DFT results

| Compound | Space group | Case | Method | Remark | Result | measured |
|---|---|---|---|---|---|---|
| Al3AsP2 | Pmm2, No. 25 | +3.6% shear strain between [001] and [100] | DFT-PBE | without LO-TO splitting | highest phonon wavenumber at q = 0 (without LO–TO splitting) 439 cm⁻¹ | - |
| Cs4O6TeW | P3, No. 143 | +4.5% shear strain between [1-100] and [11-20] | DFT-PBE | doubtful | orientationally averaged effective hole mass (harmonic average) 1.282 m_0 | - |
| ZrTiO4 | P-4m2 | - | DFT-PBEsol | - | theoretical E_g^dir 2.403 eV | ZrTiO4 (alloy, Pbcn): band gap = 3.65 eV (diffuse reflectance at room temperature) |
| O5TiW | Pmc21, No. 26 | - | PET-OMAD-S (machine-learned potential) | without LO-TO splitting | highest phonon wavenumber at q = 0 (without LO–TO splitting) 1034 cm⁻¹ | - |
| AlO3Y | P3m1, No. 156 | at 6 GPa | PET-OMAD-S+D3(BJ) (machine-learned potential) | - | lowest q = 0 optical phonon frequency ν_opt (minus sign if imaginary) 158.3 cm⁻¹ | - |
| InScTe3 | P3m1, No. 156 | - | DFT (LDA) | doubtful: the gap is so narrow that the bands may be inverted | orientationally averaged effective hole mass (harmonic average) 0.603 m_0 | - |
| B5N8Sb3 | Pmm2, No. 25 | - | DFT (LDA) | doubtful: it includes the strain energy of another functional's geometry | ΔE_f -0.1 eV atom⁻¹ | - |
| SiNb2N3 | P-3m1 | - | MACE-MPA-0 (machine-learned potential) | - | lowest q = 0 optical phonon frequency ν_opt (minus sign if imaginary) 101.3 cm⁻¹ | - |
| AlAs3Mn2 | P-6m2, No. 187 | at 3 GPa | MACE-MPA-0 (machine-learned potential) | - | volume 16 A^3/atom | - |
| Fe6Se5Te | R3, No. 146 | - | RPBE | - | total magnetic moment per atom 0.0 μB/atom | - |
| CsO | Immm | - | PET-MAD-S 1.6 (machine-learned potential) | without LO-TO splitting | highest phonon wavenumber at q = 0 (without LO–TO splitting) 831 cm⁻¹ | highest zone-centre phonon = 742 cm⁻¹ (by Raman scattering) |
| Al2O4Zn spinel | - | - | DFT-PBEsol | - | VRH shear modulus G 103.7 GPa; Hill Young's modulus E_H 265.7 GPa; elastic stiffness c11 290.9 GPa; elastic stiffness c12 157.4 GPa; elastic stiffness c44 139.4 GPa | shear modulus = 95.1 GPa (gahnite, Voigt-Reuss-Hill average, Brillouin scattering), Young's modulus = 242 GPa (spinel, ceramic, fully dense), C11 = 295 GPa (spinel, single crystal, 298 K, Brillouin scattering), C12 = 163 GPa (spinel, single crystal, 298 K, Brillouin scattering), C44 = 139 GPa (spinel, single crystal, 298 K, Brillouin scattering) |